hybrid DFT (HSE06) run on Ge1 N8 Si5 (Pm) finished: calculated largest gap near E_F = 5.637 eV, calculated energy gap between occupied and unoccupied states = 5.637 eV
DFT (LDA) run on wurtzite InP finished: calculated largest gap near E_F = 0.655 eV, calculated energy gap between occupied and unoccupied states = 0.655 eV; vs measured: InP (P63mc): band gap 1.42 eV (nanostructure, 300 K, photoluminescence)
DFT-PBEsol run on B1 N1, Ge substitutional on B in a sheet, 1 in every 16 substituted finished: calculated largest gap near E_F = 2.783 eV, calculated energy gap between occupied and unoccupied states = 0.927 eV
DFT-PBE run on Cd1 Cs1 F3 (R-3m), Ba substitutional on Cs, +3% biaxial strain in the (111) plane (indexed on the ordered cell), 1 in 8 finished: calculated largest gap near E_F = 3.114 eV, calculated energy gap between occupied and unoccupied states = 0.000 eV
DFT-PBEsol run on Al1 In3 S6 (R3) finished: calculated largest gap near E_F = 0.933 eV, calculated energy gap between occupied and unoccupied states = 0.933 eV
DFT (r2SCAN) run on Al1 As3 Sr3 (Cmce), Ga substitutional on Al, 1 in every 4 substituted finished: calculated largest gap near E_F = 1.157 eV, calculated energy gap between occupied and unoccupied states = 1.157 eV
DFT (LDA) run on Bi1 Sb1 Se3 (R3m), neutral vacant Sb site, cell size N_atoms = 35 finished: calculated largest gap near E_F = 0.327 eV, calculated energy gap between occupied and unoccupied states = 0.000 eV
MS2 run on WMoSe3Te (P3m1), Bi substituting for Se (site 1 of 3), 1 in 12 finished: calculated largest gap near E_F = 0.590 eV, calculated energy gap between occupied and unoccupied states = 0.000 eV
DFT-PBEsol run on wurtzite GaN (P63mc) finished: calculated largest gap near E_F = 1.896 eV, calculated energy gap between occupied and unoccupied states = 1.896 eV; vs measured: band gap 3.4 eV (hexagonal)
PBE+D3 run on Ga1 In1 Se1 Te1 (P-6m2), Bi substitutional on Se, with 12.5% bismuth (remark: doubtful: the moment doesn't fit the electron count, so bands are partly filled on this k-mesh) finished: calculated largest gap near E_F = 0.262 eV, calculated energy gap between occupied and unoccupied states = 0.000 eV
PBE0@PBE run on zinc-blende AlP, neutral P on the Al site, cell size N_atoms = 54 (remark: doubtful) finished: calculated largest gap near E_F = 0.987 eV; vs measured: undoped AlP (zincblende, F-43m): band gap 2.43 eV (300 K, indirect)
DFT (r2SCAN) run on Ba1 O6 Pb1 Zr2 (Pmm2), neutral vacant O site (2-fold site), cell size N_atoms = 30 finished: calculated largest gap near E_F = 1.641 eV, calculated energy gap between occupied and unoccupied states = 1.059 eV